First-principles data

Compound & Symmetry & System & Functional & Remark & Result & experiment \\
\hline
Ti2WGe6 & C222 & (001) surface, 20.1 Å film & LDA & - & density of states within about 0.2 eV of the Fermi energy 0.529 states/eV per atom & - \\
MoPdS$_6$Ti & Cm & point defect Se$_{\mathrm{S}}$ (site 4 of 6), 1 out of 18 & rev-vdW-DF2 & - & density of states within about 0.4 eV of the Fermi energy 0.238 states/eV per atom & - \\
Sc2Sn2O7 & Fd-3m & neutral Sc interstitial, 44-atom cell, from the pure elements & PET-OMat-S (machine-learned potential) & - & E$_{form}$ 3.04 eV & - \\
VTiSi$_{4}$(1 1 0) surface & F222 & 8.1 Å thick film & r²SCAN & doubtful: it includes the strain energy of another functional's geometry & E$_{surf}$ 2.42 J/m² & - \\
α-NiS(11$\bar{2}$0) surface & - & 8.5 Å thick film & PBEsol & - & vacuum work function 5.07 eV & - \\
perovskite KMgF3 & Pm-3m & neutral K vacancy, 35-atom cell, from the pure elements & SevenNet-l3i5 (machine-learned potential) & - & E$_{form}$ 5.50 eV & - \\
AlGaNAs & P3m1 & - & r²SCAN & - & lattice parameter a 3.583 angstrom; lattice parameter c 5.946 angstrom & - \\
r-BN & R3m & - & optB86b-vdW & - & computed largest gap near E$_{F}$ 4.116 eV; computed E$_{gap}$ (HOMO-LUMO) 4.116 eV & optical gap 5.95 eV (3-layer polytype, 8 K, micro-photoluminescence) \\
CuAuO & Cmme & Pb atom occupying an Au lattice site (PbAu), 1 of 8 replaced & PET-MAD-S 1.6+D3(BJ) (machine-learned potential) & - & substitution energy E$_{sub}$ -1.05 eV & - \\
MoPBr & R3m & two-dimensional (2D) nanosheet, 1L nanosheet & PBE & doubtful & CBM depth below vacuum 3.04 eV & - \\
Sn$_{2}$AuPd & P$\bar{3}$m1 & - & PBEsol & - & density of states within about 0.2 eV of the Fermi energy 0.337 states/eV per atom; Fermi-surface average of v$_{F}$ 9.898 10⁵ m/s & - \\
chalcopyrite CuGaSe2 & I-42d & (110) surface, 4.0 Å film & PBE+U & - & ionization potential (IP) 5.96 eV & - \\
Ag$_{5}$Au & P$\bar{3}$m1 & Cd atom occupying an Ag lattice site (CdAg) (site 2 of 3), 1 of 20 replaced & PBEsol & - & lattice parameter a 2.877 angstrom; lattice parameter c 14.08 angstrom; average distance from the impurity site to the 12 nearest atoms 2.886 angstrom; relative variation of the volume per atom 0.647 % & - \\
CdMgSSe(11$\bar{2}$0) surface & P3m1 & 8.3 Å thick film & PBEsol & - & E$_{surf}$ 0.42 J/m² & - \\
RuSi & P$\bar{6}$m2 & - & LAK & - & computed E$_{g}$ 0.00 eV & RuSi (P213): band gap 0.26 eV (electrical transport) \\
GaIn$_{2}$Cu$_{3}$Se$_{6}$ & P$\bar{4}$m2 & neutral vacant In site (VIn), cell size N$_{atoms}$ = 24 & PBEsol & - & max. atomic spin moment m$_{s}$ 0.093 Bohr magnetons & - \\